Task: estimate the PBEsol result for SrLiAuGeS2Se2 (P1).
Answer: hole mass (harmonic mean over directions) 0.434 m_e, shear modulus (Hill average) 14.66 GPa, Young's modulus (Hill average) 38.71 GPa, highest zone-centre vibration of the computed cell 419.1 cm⁻¹, Poisson's ratio (Hill average) 0.320 and longitudinal speed of sound in a polycrystal 3.234 km/s

Task: estimate the r²SCAN+SOC result for PbS2 (I4/mcm, tetragonal) (+1.2% uniaxial strain along [100]).
Answer: energy relative to the unstrained cell 0.347 meV/atom and uniaxial stress, positive in tension 0.391 GPa

Task: estimate the HSE06 result for SrZrPd2 (P4/mmm).
Answer: density of states within about 0.2 eV of the Fermi level 0.555 states/eV per atom, shear modulus (Hill average) 31.62 GPa, Young's modulus (Hill average) 83.18 GPa, elastic constant C11 138.6 GPa, elastic constant C12 56.11 GPa and elastic constant C13 39.34 GPa

Task: estimate the PBEsol result for Zr2MgIn (Pmmm, orthorhombic) (on the lattice of Zr2ZnIn).
Answer: resistivity at 300 K 24.5 μΩ cm

Q: What does r²SCAN give for NaPbIrH6 (P3m1, trigonal)?
A: The static dielectric constant is 25.7.

Task: estimate the PBEsol result for VCoSi (F-43m, cubic) (+0.8% biaxial strain in the (001) plane) (remark: without LO-TO splitting).
Answer: highest zone-center phonon frequency 373 cm⁻¹

Task: estimate the HSE06 result for B5N2As3 (R3m, rhombohedral) (at 3 GPa).
Answer: volume 10.3 Å³ per atom

Q: What does rVV10 give for As4SeS (P-1, triclinic)?
A: The lowest optical phonon at the zone centre (negative if imaginary) is 38.86 cm⁻¹.

Q: What does DD-RSH-CAM give for SiSn (P63mc, hexagonal)?
A: The theoretical smallest direct gap is 0.881 eV.

Q: What does rVV10 give for Hf2S4BrCl3 (P1)?
A: The theoretical band gap is 1.63 eV.

Q: What does PBEsol give for Ta3Ag (Pm-3n, cubic) (remark: without LO-TO splitting)?
A: The highest zone-center phonon frequency is 220 cm⁻¹.

Q: What does r²SCAN give for Sc3GaInN5 (Imm2, orthorhombic)?
A: The hole mass (harmonic mean over directions) is 0.520 m_e and the highest zone-centre vibration of the computed cell is 657.2 cm⁻¹.

Q: What does PBEsol give for ZnGeO3 (Amm2, orthorhombic) (+1% uniaxial strain along [010])?
A: The energy relative to the unstrained cell is 0.790 meV/atom and the uniaxial stress, positive in tension is 1.978 GPa.

Q: What does r²SCAN give for ZnAl2Se4 (P-42m, tetragonal) (-0.75% uniaxial strain along [110])?
A: The energy relative to the unstrained cell is 0.394 meV/atom and the uniaxial stress, positive in tension is -0.706 GPa.

Q: What does SevenNet-l3i5 (machine-learned potential) give for L10 NiFe (P4/mmm, tetragonal) (+1.5% biaxial strain in the (110) plane)?
A: The volume is 11.3 Å³ per atom.
In the lab, unstrained NiFe (P4/mmm) shows a volume of 11.49 Å³/atom (diffraction).

Task: estimate the EAM (force field) result for WMoPt2 (P4/mmm, tetragonal) (remark: without LO-TO splitting).
Answer: highest zone-center phonon frequency 183 cm⁻¹

Task: estimate the r²SCANh result for BiSbS2O2 (Cmcm).
Answer: volume 18.1 Å³ per atom

Q: What does PBEsol give for MgHgZnCdTe4 (Cm, monoclinic)?
A: The hole mass (harmonic mean over directions) is 0.180 m_e, the shear modulus (Hill average) is 14.50 GPa, the Young's modulus (Hill average) is 38.93 GPa, the highest zone-centre vibration of the computed cell is 256.1 cm⁻¹, the energy of mixing from MgHgZn2Te4 and MgHgCd2Te4 in the Cm structure is 4.830 meV/atom and the Poisson's ratio (Hill average) is 0.343.

Q: What does HSE06 give for MnInSn (Pmmm)?
A: The volume is 24.5 Å³ per atom.

Task: estimate the r²SCAN result for Pb3Se2Te (P21/m, monoclinic).
Answer: lattice constant a 7.702 Å, lattice constant b 4.452 Å, lattice constant c 10.91 Å, density 8.054 g/cm³, mean distance to the nearest neighbour 3.120 Å and β of the conventional cell 90.05 °

Q: What does PBEsol give for Sc2ZrIn (P4/mmm, tetragonal) (+2% biaxial strain in the (001) plane)?
A: The volume is 22.5 Å³ per atom.

Q: What does HSE12s give for Ti4PN2S (P-6m2, hexagonal)?
A: The density of states within about 0.2 eV of the Fermi level is 0.301 states/eV per atom.

Q: What does HSE06 give for LiZrNO (P-6m2)?
A: The theoretical band gap is 2.66 eV.

Q: What does GW (G₀W₀@r²SCAN) give for Sc2InN3 (P-3m1, trigonal) (-3.6% biaxial strain in the (0001) plane)?
A: The theoretical band gap is 1.79 eV.

Q: What does optB86b-vdW give for HfSn2S6 (R-3, rhombohedral) (at 1 GPa)?
A: The volume is 22.3 Å³ per atom.

Q: What does PBEsol give for Tl2PtBr5Cl (I4mm, tetragonal)?
A: The mean electron effective mass is 0.40 electron masses.

Q: What does PBEsol give for WPt2Cu (P4/mmm) (-0.75% biaxial strain in the (100) plane)?
A: The volume is 14.0 Å³ per atom.

Task: estimate the HSE06 result for LiO (P42/mnm, tetragonal).
Answer: lattice constant a 4.766 Å, lattice constant c 3.415 Å, density 1.964 g/cm³, mean distance to the nearest neighbour 1.699 Å, shortest distance from O to its first shell of neighbours 1.489 Å and longest distance from O to its first shell of neighbours 1.489 Å
Experimentally, LiO (hexagonal, P63/mmc) has a density of 2.31 g/cm³ (298 K).

Task: estimate the r²SCAN result for hexagonal InFeO3 (remark: not the ground state; without LO-TO splitting).
Answer: highest zone-center phonon frequency 641 cm⁻¹

Task: estimate the r²SCAN+rVV10 result for PtSBr2 (P21/m).
Answer: hole mass (harmonic mean over directions) 1.226 m_e

Q: What does r²SCANh give for Pb4SSe2Te (R3m, rhombohedral) (+1.5% biaxial strain in the (11-20) plane)?
A: The theoretical band gap is 1.14 eV.

Q: What does HSE06 give for TaPt2Cu (I4/mmm, tetragonal)?
A: The density of states within about 0.2 eV of the Fermi level is 0.187 states/eV per atom and the mean Fermi velocity is 3.206 10⁵ m/s.